Experiment gives NiO (rocksalt (cubic), Fm-3m) a band gap of 4.3 eV.
Task: estimate the LDA result for nickel oxide (Fm-3m) (alternating spin-up and spin-down (111) planes).
Answer: calculated E_gap 0.34 eV

Task: estimate the BLYP result for MnP-type IrSi (Pnma) (+0.5% biaxial strain in the (001) plane).
Answer: near-Fermi-level density of states (DOS, window half-width ≈ 0.2 eV) 0.453 states/eV per atom

Task: estimate the MS1 result for gold (under uniaxial strain of +2.4% in the [110] direction).
Answer: near-Fermi-level density of states (DOS, window half-width ≈ 0.2 eV) 0.281 states/eV per atom and mean Fermi velocity ⟨vF⟩ 13.54 10⁵ m/s

Task: estimate the PET-OMat-S (machine-learned potential) result for Ga12W (Im-3).
Answer: longitudinal wave speed cL in a polycrystal 3.371 km/s, transverse acoustic velocity vT in polycrystalline form 1.821 km/s and θD from elastic constants 232.1 K

Task: estimate the r2SCAN+rVV10 result for SnTi4C2Se (P-6m2) (remark: doubtful: it includes the strain energy of another functional's geometry).
Answer: formation energy -1.06 eV/atom

Q: What does r2SCAN give for Ir3PuB2 (P6/mmm)?
A: The bulk modulus B is 261 GPa.

Q: What does r2SCAN+SOC give for BaZnCd6 (P4/mmm)?
A: The near-Fermi-level density of states (DOS, window half-width ≈ 0.2 eV) is 0.438 states/eV per atom.

Q: What does OFR2 give for NiPO4 (I41md)?
A: The maximum local spin moment is 0.878 μ_B.